First-principles data

## trigonal Ba2LaAs2I (P-3m1, trigonal)
HSE06 results
calculated band gap E_g: 1.2 eV

## monoclinic CsCu3Se2 (C2/m, monoclinic)
DD-r²SCANH with spin-orbit coupling results
calculated band gap E_g: 1.3 eV

## Zn2SiO4-II
r2SCAN results
calculated band gap E_g: 3.4 eV
experiment: Zn2SiO4 (willemite, R-3): band gap = 5.4 eV

## ThSiO4 (I41/amd)
HSE06 results
calculated band gap E_g: 6.9 eV

## monoclinic Ag2NOF7 (C2, monoclinic)
HSE06 results
calculated band gap E_g: 3.3 eV

## Li5AgTa2Te8 (P-42m)
HSE06 results
calculated band gap E_g: 2.3 eV

## monoclinic PbSn2GeTe4 (Cm, monoclinic)
HSE06 results
calculated band gap E_g: 0.6 eV

## trigonal W2SiS6 (P-3m1, trigonal)
HSE06 results
calculated band gap E_g: 1.0 eV

## orthorhombic TmCoH3 (Cmcm, orthorhombic)
HSE06 results
remark: 4f levels left out
calculated band gap E_g: 0.5 eV

## tetragonal NbWO4F2 (P4/mmm, tetragonal)
optB86b-vdW results
calculated band gap E_g: 0.0 eV

## NaAu (Fm-3m)
HSE06 results
calculated band gap E_g: 1.3 eV

## tetragonal HfWCo2Si2 (P-4m2, tetragonal)
HSE06 results
calculated band gap E_g: 1.0 eV

## rhombohedral ZnSi2Se (R3m, rhombohedral)
r2SCAN results
calculated band gap E_g: 1.2 eV

## trigonal Mo2Tc5Ge2 (P3m1, trigonal)
r2SCAN results
calculated band gap E_g: 0.0 eV

## NdCrGeO5 (Pbam)
HSE06 results
remark: 4f levels left out
calculated band gap E_g: 4.7 eV

## hexagonal CaZnSnP2 (P6_3mc, hexagonal)
HSE06 results
calculated band gap E_g: 0.6 eV

## columbite-type SnO2
HSE06 results
calculated band gap E_g: 3.2 eV
experiment: SnO2 (Pbcn): band gap = 3.74 eV (film, optical transmission)

## rhombohedral Mg2Mo3O8 (R3m, rhombohedral)
DD-r²SCANH with spin-orbit coupling results
calculated band gap E_g: 3.0 eV

## trigonal MnAl2Sb2Te (P3m1, trigonal)
r²SCAN+rVV10 results
calculated band gap E_g: 1.4 eV

## orthorhombic SmRhS3 (Pnma, orthorhombic), start: r²SCAN
GW (G₀W₀@r²SCAN) results
remark: 4f levels left out
calculated band gap E_g: 1.4 eV

## rhombohedral ordered CuGa0.4Al0.6O2 (R-3m, rhombohedral)
r2SCAN results
calculated band gap E_g: 1.7 eV

## orthorhombic Sr2Te5F2 (Cmcm, orthorhombic)
rev-vdW-DF2 results
calculated band gap E_g: 0.0 eV

## K4Hf2(O2)F10 (C2/m)
HSE06 results
calculated band gap E_g: 6.2 eV

## tetragonal Be5PoTe4 (I-4, tetragonal)
r²SCAN+rVV10 results
calculated band gap E_g: 2.2 eV